{"compound": "monoclinic O6Si2Zr", "space_group": "C2/c", "method": "DFT-r2SCAN", "formation energy [eV per atom]": -3.23}
{"compound": "O4SiZn2-II", "method": "DFT-HSE06", "calculated electronic band gap [eV]": 4.69, "lab value": "O4SiZn2 (willemite, R-3): band gap = 5.4 eV"}
{"compound": "hexagonal Ba3O", "space_group": "P63/mcm", "method": "DFT-r2SCAN", "optical transmission window width above the lowest-energy plasmon [eV]": 0.00, "photon-energy span of the hyperbolic band [eV]": 0.00, "C* value in CIELAB colour space": 14, "CIELAB L*": 62, "redness (a*)": 8, "b*": 12}
{"compound": "NiPdGe", "space_group": "P4/nmm", "method": "isotropic Eliashberg theory in r²SCAN", "T_c from the isotropic Eliashberg equations using r2SCAN with any SOC correction applied [K]": 0.0}
{"compound": "orthorhombic Ga6La4O15", "space_group": "Ima2", "method": "DFT-r2SCAN", "maximum thickness-mode coupling k_t² for longitudinal bulk acoustic waves [%]": 1.3, "d_33,max [pC/N]": 10.2, "maximum longitudinal piezoelectric stress coefficient [C/m²]": 0.70, "maximum effective transverse piezoelectric coefficient e31,f [C/m²]": 1.28, "maximum piezoelectric voltage constant g_33 [mV m/N]": 51.0, "highest thin-film figure of merit for energy harvesting (e31,f²/ε) [GPa]": 7.9}
{"compound": "hexagonal N2Ti2VZn", "space_group": "P63/mmc", "method": "DFT-r2SCAN", "net spin moment [μ_B/atom]": 0.00}
{"compound": "K4(C4H4O6)2·H2O", "space_group": "C2", "method": "r²SCAN+rVV10", "mean atomic volume [Å³ per atom]": 10.8, "lab value": "volume = 11.05 Å³/atom (135 K, diffraction)"}
{"compound": "orthorhombic MgS3Zn2", "space_group": "Cmc21", "method": "derived from AMSET without the carriers' screening of phonons (r²SCAN's bands fitted to HSE06's, with spin-orbit coupling), and from the phonons' Boltzmann equation (r²SCAN+rVV10)", "figure of merit zT at 600 K and optimal electron doping, with κ_l scaled from its 300 K value": 0.027}
{"compound": "tetragonal Ge3Hf5", "space_group": "I4/mcm", "system": "(1 1 1) face", "method": "DFT-r2SCAN", "E_vac − E_F [eV]": 4.10}
{"compound": "cubic InMg2Pd", "space_group": "F-43m", "method": "DFT-r2SCAN", "ρ_calc [g/cc]": 6.16, "atomisation energy per atom [eV per atom]": 2.88, "density of states at the Fermi level [per eV per atom]": 0.245}
{"compound": "tetragonal AlCuHg2S4", "space_group": "I-4", "method": "fully quasi-harmonic phonons in HSE06 (with r²SCAN's k-mesh correction)", "average linear thermal expansion coefficient at 300 K (HSE06, full QHA) [10⁻⁶/K]": 8.8}
{"compound": "inverse spinel In2MgS4", "space_group": "Imma", "method": "r²SCAN+rVV10", "formation energy [eV per atom]": -1.05}
{"compound": "ScMoSi", "space_group": "Pnma", "method": "DFT-r2SCAN", "formation energy [eV per atom]": -0.66}
{"compound": "monoclinic AuCa4Pd", "space_group": "C2/c", "method": "DFT-r2SCAN", "formation energy [eV per atom]": -0.58}
{"compound": "wurtzite BeO", "space_group": "P63mc", "system": "(11-20) face", "method": "r²SCAN+rVV10", "surface energy per unit area [J/m2]": 1.84}
{"compound": "orthorhombic GeNi", "method": "time-dependent r²SCAN", "main EELS peak energy (TDDFT) [eV]": 19.8}
{"compound": "La2PtO4", "space_group": "I4/mmm", "method": "r²SCAN+rVV10", "modulus of rigidity [GPa]": 69, "E [GPa]": 178}
{"compound": "trigonal O8S2ScTl", "space_group": "P-3m1", "method": "r²SCAN+rVV10", "mean atomic volume [Å³ per atom]": 15.4}
{"compound": "pyrochlore La2O7Zr2", "method": "DFT-r2SCAN", "a-axis lattice thermal conductivity at 300 K (r2SCAN, phonon BTE) [W m-1 K-1]": 2.35, "lattice thermal conductivity along the b axis at 300 K (BTE, r2SCAN) [W m-1 K-1]": 2.35, "c-axis phonon thermal conductivity κ_ph at T = 300 K (Boltzmann transport equation, r²SCAN meta-GGA) [W m-1 K-1]": 2.35, "Λ at κ_cum/κ_L = 0.5 (r2SCAN phonon BTE, 300 K) [nm]": 16.2, "r2SCAN-BTE orientationally averaged lattice thermal conductivity at 300 K in the isotopically pure limit [W m-1 K-1]": 2.35, "τ_4ph⁻¹/τ_tot⁻¹ for heat-carrying modes (r2SCAN-BTE, T = 300 K) [%]": 14.0, "lab value": "thermal conductivity = 1.6 W/(m K) (pyrochlore, approximate), thermal conductivity = 1.5 W/(m K)"}
{"compound": "SrCu2As2", "space_group": "I4/mmm", "method": "DFT-r2SCAN", "mean atomic volume [Å³ per atom]": 19.0}
{"compound": "hexagonal NSn3Zr5", "space_group": "P63/mcm", "system": "(11-20) face", "method": "DFT-r2SCAN", "E_vac − E_F [eV]": 4.45}
{"compound": "cubic Cd2OZr3", "space_group": "P4132", "method": "Meep, on r²SCAN+rVV10", "extinction ratio of the wire grid at 193 nm [dB]": 16.7, "transmission of the wire grid at 193 nm [%]": 29}
{"compound": "tetragonal Ru2Si2Y", "space_group": "I4/mmm", "method": "anisotropic Eliashberg theory in r²SCAN", "r2SCAN superconducting critical temperature from the anisotropic Eliashberg equations [K]": 0.0}
{"compound": "tetragonal ordered Mg0.5Cd0.5S", "space_group": "P-4m2", "method": "r²SCAN+rVV10", "net spin moment [μ_B/atom]": 0.00}